First-principles data

C2 N3 Ta2 W3 (space group P3m1), (0001) in-plane biaxial strain of -0.5% / PET-OMAD-S (machine-learned potential) / atomic volume 10.3 A^3/atom
HoCrO3 (space group Pnma) / PBE+U / atomic volume 11.3 A^3/atom
As1 Bi1 Fe2 K1 (space group I4mm), (100) in-plane biaxial strain of +1.5% / GGA-PBEsol / atomic volume 21.3 A^3/atom
I2 Lu1 (space group Fm-3m) / GGA-PBEsol / atomic volume 32.8 A^3/atom
As1 Bi1 Sb6 Se12 (space group Pm), (001) in-plane biaxial strain of -0.5% / PET-OMAD-S+D3(BJ) (machine-learned potential) / atomic volume 24.5 A^3/atom
Cl1 In1 Li1 P1 (space group R3m), under 8 GPa pressure / CHGNet 0.3.0+D3(BJ) (machine-learned potential) / atomic volume 16.9 A^3/atom
antiperovskite Ca3PbO (space group Pm-3m) / SevenNet-l3i5 (machine-learned potential) / atomic volume 23.3 A^3/atom; vs experiment: volume 22.77 Å³/atom (diffraction)
Co1 Fe1 Ni1 Pd1 (space group Pmmm), +1.5% axial strain in the [010] direction / GGA-PBE / atomic volume 12.4 A^3/atom
Bi5 Sb3 (space group R3m), under 1.5 GPa pressure / MACE-MPA-0 (machine-learned potential) / atomic volume 33.8 A^3/atom
C1 O6 Si2 (space group C222) / GGA-PBE / atomic volume 11.8 A^3/atom
Se1 Sn4 Te3 (space group P4/mmm), (001) in-plane biaxial strain of -1.5% / PET-OMat-S (machine-learned potential) / atomic volume 30.8 A^3/atom
ZnSiO3 (space group R3m) / PBE+D3(BJ) / atomic volume 10.6 A^3/atom; vs experiment: ZnSiO3 (C2/c): volume 11.05 Å³/atom (diffraction)